- NiSi2 in Fm-3m, -1% biaxial strain in the (111) plane: GFN1-xTB (tight binding) volume per atom 15 Å^3/atom; vs observed: unstrained NiSi2 (Fm-3m): volume 13.17 Å³/atom (diffraction)
- ScGaO3 in R32, at 16 GPa: PBE volume per atom 10 Å^3/atom
- rock salt ScN: WC density of electronic states g(E) within roughly 0.2 eV on either side of the Fermi level 0.030 states/eV per atom
- Ti<sub>3</sub>Co<sub>3</sub>Ge<sub>2</sub>Si in P-62m, biaxially strained by -0.5% in the (0001) plane: PBEsol (remark: doubtful: the average over energy may be far from the value at the Fermi level itself, and can even change the other way) density of electronic states g(E) within roughly 0.2 eV on either side of the Fermi level 0.816 states/eV per atom
- Ge2SbAlSe5 in P3m1: LDA enthalpy of formation -0.4 eV per atom
- K<sub>4</sub>V<sub>5</sub>O<sub>12</sub> in P-3m1: PBE+U enthalpy of formation -2.3 eV per atom
- HfSiO<sub>4</sub> in R-3m, biaxially strained by +0.75% in the (0001) plane: r2SCAN CBM effective mass 0.65 m_0
- ZrTiSi4 in F222, +0.8% uniaxial strain along [010]: PBE volume per atom 16 Å^3/atom
- NiAs-type IrSn, +1.5% strain applied along the [1-100] axis: PBE unit-cell parameter a 4.072 Å, unit-cell parameter c 5.642 Å, volumetric mass density 12.90 g/cm^3, mean nearest-neighbour (NN) spacing 2.728 Å, shortest Sn–neighbor distance in the first coordination shell 2.728 Å, largest Sn–ligand distance in the first coordination shell 2.734 Å; vs observed: unstrained IrSn (NiAs type, P63/mmc): a = 3.988, c = 5.567 Å
- ordered Hf<sub>0.5</sub>Zr<sub>0.5</sub>O<sub>2</sub> in P2<sub>1</sub>/m, biaxially strained by -1.2% in the (010) plane: PBE largest Hf–ligand distance in the first coordination shell 2.089 Å, perpendicular strain ε<sub>⊥</sub> along the (010) normal 0.960 %
- ordered Ga<sub>0.5</sub>Al<sub>0.5</sub>P in P-4m2, biaxially strained by -1% in the (001) plane: PBE unit-cell parameter a 3.857 Å, unit-cell parameter c 5.549 Å, volumetric mass density 3.192 g/cm^3, mean nearest-neighbour (NN) spacing 2.374 Å, shortest P–neighbor distance in the first coordination shell 2.372 Å, largest P–ligand distance in the first coordination shell 2.379 Å
- ordered Ge<sub>0.75</sub>Si<sub>0.25</sub> in P-4m2: PBE Debye characteristic temperature from elastic data 390.5 K
- NbC in P6<sub>3</sub>/mmc: rev-vdW-DF2 (remark: without LO-TO splitting) highest phonon wavenumber at q = 0 (without LO–TO splitting) 660 cm⁻¹
- FeNi<sub>7</sub> in Fm-3m: PBE magnetic moment per atom 0.9 μB per atom
- Pd<sub>3</sub>Nb<sub>2</sub>Se<sub>8</sub> in Pbam, -2.4% strain applied along the [100] axis: PBEsol CBM effective mass 0.50 m_0
- Ti<sub>3</sub>InN in Pm-3m, +1.5% strain applied along the [110] axis: vdW-DF-cx (remark: without LO-TO splitting) highest phonon wavenumber at q = 0 (without LO–TO splitting) 618 cm⁻¹
- Cs<sub>2</sub>Pb<sub>2</sub>Br<sub>3</sub>Cl<sub>3</sub> in R-3m: PBEsol calculated lowest direct band-gap energy E<sub>dir</sub> 1.547 eV; vs observed: CsPbBr1.5Cl1.5 (alloy, Pnma): band gap 2.72 eV
- AlB<sub>3</sub>N<sub>4</sub> in R3m, 1.5 GPa: PBE static ε<sub>r</sub> 9
- Ti<sub>2</sub>W<sub>3</sub>CN<sub>4</sub> in P3m1: PBEsol density of electronic states g(E) within roughly 0.2 eV on either side of the Fermi level 0.393 states/eV per atom
- cuprite Cu<sub>2</sub>O, biaxially strained by +1.2% in the (001) plane: PBEsol calculated lowest direct band-gap energy E<sub>dir</sub> 0.469 eV; vs observed: unstrained Cu2O (Pn-3m): band gap 2.2 eV (0 K)
- cubic K<sub>2</sub>SnCl<sub>6</sub> in Fm-3m: PET-OMat-S (machine-learned potential) volume per atom 30 Å^3/atom; vs observed: volume 27.64 Å³/atom (diffraction)
- TaNbP4 in Cm, +1.2% uniaxial strain along [100]: PBEsol unit-cell parameter a 8.931 Å, lattice parameter b 3.242 Å, unit-cell parameter c 7.478 Å, volumetric mass density 7.005 g/cm^3, mean nearest-neighbour (NN) spacing 2.457 Å, shortest Nb–neighbor distance in the first coordination shell 2.556 Å
- ordered Ge<sub>0.5</sub>Si<sub>0.5</sub>O<sub>2</sub> in C2, 4 GPa: rigid-ion Morse (force field) volume per atom 14 Å^3/atom
- NbWSe2Te2 in P3m1: PBE (remark: doubtful: it includes the strain energy of another functional's geometry) enthalpy of formation -0.4 eV per atom